DFT results

GaO (I4/mmm); M05-2X; calculated minimum direct band gap 5.973 eV
Mg$_3$GeN$_3$ (R$\bar{3}$); r2SCAN+SOC; calculated minimum direct band gap 2.688 eV
cotunnite HfO$_2$, under uniaxial strain of -3% in the [010] direction, other dimensions fixed; rMGGAC; calculated minimum direct band gap 3.752 eV [experimental value: unstrained HfO2 (phase not stated): smallest direct gap = 5.9 eV]
AlSiP (P3m1), ε_[0001] = -3%, uniaxial; HSE06; calculated minimum direct band gap 2.327 eV
BaAu$_2$SiTe$_3$Se (P1), under uniaxial strain of +1.6% in the [100] direction, other dimensions fixed; GW (G0W0@HSE06); calculated minimum direct band gap 1.734 eV
LiGeTaO$_5$ (C2/c); HSE06; calculated minimum direct band gap 5.208 eV
CdSnSiO$_5$ (C2/c), ε_[001] = -2.4%, uniaxial; WC; calculated minimum direct band gap 2.397 eV
Ba$_2$LaNbO$_6$ (R$\bar{3}$), using the Ba$_2$LaBiO$_6$ cell parameters; MVS; calculated minimum direct band gap 3.706 eV
In$_3$Al$_3$NP$_5$ (P3m1); HSE06; calculated minimum direct band gap 0.319 eV; directionally averaged hole effective mass (harmonic mean) 0.296 m_0
MgCd$_4$Se$_5$ (I$\bar{4}$); PBEsol; calculated minimum direct band gap 0.885 eV
K$_3$AgCl$_4$ (Cmmm), using the K$_3$NaCl$_4$ cell parameters; optB88-vdW; calculated minimum direct band gap 3.092 eV
RbKAu4P2 (I-4); r2SCAN; calculated minimum direct band gap 1.067 eV
YAgTiS$_4$ (Imma), using the YAgHfS$_4$ cell parameters; GW (G0W0@r2SCAN); calculated minimum direct band gap 1.168 eV
cristobalite-type BAsO4 (I-4), +2.4% biaxial strain in the (110) plane; GW (G0W0@r2SCAN); calculated minimum direct band gap 8.377 eV
InGaAl4P6 (P3m1), -3% biaxial strain in the (0001) plane, other dimensions held; PBEsol; calculated minimum direct band gap 1.683 eV
MgCdSSe (P3m1), at 8 GPa; LDA; calculated minimum direct band gap 1.820 eV
CdZn$_3$Se$_3$Te (Pmm2), ε_[010] = +2.4%, uniaxial; HSE06; calculated minimum direct band gap 1.716 eV; E$_{strained}$ − E$_{unstrained}$ 2.967 meV/atom; applied uniaxial stress (σ > 0 for tension) 1.513 GPa
Cu$_2$SnO$_2$ (C2/c); r2SCAN+rVV10; calculated minimum direct band gap 1.085 eV
Fe2BiSbO8 (Immm), +1.6% uniaxial strain along [100]; HSE06; calculated minimum direct band gap 2.124 eV; largest atomic spin magnetic moment 4.210 Bohr magnetons; E$_{strained}$ − E$_{unstrained}$ 2.774 meV/atom; applied uniaxial stress (σ > 0 for tension) 4.789 GPa
rhombohedral IrLiSe2 (R-3m); mTASK; calculated minimum direct band gap 1.691 eV
Cu$_2$ZnHfS$_4$ (I$\bar{4}$2m), (001)-plane biaxial strain: +1.6%, cell clamped out of plane; HSE06; calculated minimum direct band gap 2.360 eV
InGa$_5$Sb$_6$ (R3), (0001)-plane biaxial strain: +1%; HSE06; calculated minimum direct band gap 0.399 eV; E$_{strained}$ − E$_{unstrained}$ 1.981 meV/atom; half-trace of the in-plane stress tensor (compression negative) 1.187 GPa
AgMgCuSe2 (P2/c); HSE06; calculated minimum direct band gap 2.546 eV; directionally averaged hole effective mass (harmonic mean) 0.573 m_0
SrAg$_2$SiS$_4$ (I222); MVS; calculated minimum direct band gap 1.745 eV
MgPb$_2$SnSe$_4$ (C2/m); HISS+SOC; calculated minimum direct band gap 0.715 eV
In3Ga4PAs6 (Cm); HISS; calculated minimum direct band gap 1.378 eV; directionally averaged hole effective mass (harmonic mean) 0.166 m_0
NaAsS$_2$ (Pm); B1WC; calculated minimum direct band gap 1.079 eV [experimental value: NaAsS2 (P21/c): band gap = 2.23 eV]
PbSn2ZnS4 (Cm), +3% biaxial strain in the (100) plane, other dimensions held; HSEsol; calculated minimum direct band gap 1.825 eV; E$_{strained}$ − E$_{unstrained}$ 10.55 meV/atom; half-trace of the in-plane stress tensor (compression negative) 2.133 GPa
Au$_2$HgSiS$_3$Se (Cm); PBEsol+D3; calculated minimum direct band gap 0.351 eV
Pb$_3$MgZnTe$_5$ (R3m); HSE06 (remark: doubtful: the gap is so narrow that the bands may be crossed or inverted); calculated minimum direct band gap 1.145 eV
MgTa$_2$O$_6$ (P4$_2$/mnm), under uniaxial strain of +1.6% in the [110] direction, other dimensions fixed; HSE06; calculated minimum direct band gap 4.422 eV; E$_{strained}$ − E$_{unstrained}$ 3.591 meV/atom; applied uniaxial stress (σ > 0 for tension) 6.193 GPa [experimental value: MgTa2O6 (P42/mnm): optical gap = 4.28 eV (at an unstated temperature, from the absorption edge in transmission, on a single crystal)]
NaScTe$_2$ (P6$_3$/mmc); PBEsol; calculated minimum direct band gap 1.100 eV